{"formula": "Fe2MnNi", "sg": "P4/mmm", "xc": "MACE-MPA-0 (machine-learned potential)", "remark": "without LO-TO splitting", "highest-frequency Γ mode without LO–TO splitting [cm^-1]": 264}
{"formula": "ordered Sc0.5Ga0.5N", "sg": "P3m1", "xc": "HSEsol", "calculated band gap [eV]": 3.42}
{"formula": "Zn2SeTe", "sg": "R3m", "xc": "DFT-PBE", "compression modulus [GPa]": 50}
{"formula": "RhCu2", "sg": "I4/mmm", "xc": "MACE-MPA-0 (machine-learned potential)", "atomic volume [Å³/atom]": 12.9}
{"formula": "SrMgZnN2", "sg": "P2/c", "xc": "DFT-PBE", "me* [mₑ]": 0.15}
{"formula": "Bi6Te5Se", "sg": "P3m1", "case": "(0001) biaxial strain, ε = -3%", "xc": "PET-OMAD-S+D3(BJ) (machine-learned potential)", "total energy per atom referenced to zero strain [meV per atom]": 7.659, "direction-averaged in-plane stress σip (positive for tension) [GPa]": -1.339}
{"formula": "ordered Mg0.25Cd0.5Zn0.25S", "sg": "Pmmm", "xc": "DFT-PBE", "remark": "doubtful: the gap is so narrow that the bands may be inverted", "me* [mₑ]": 0.22}
{"formula": "fluorite-type titanium hydride", "xc": "SCAN", "calculated band gap [eV]": 0.00, "measured": "band gap 0 eV (metallic, no gap)"}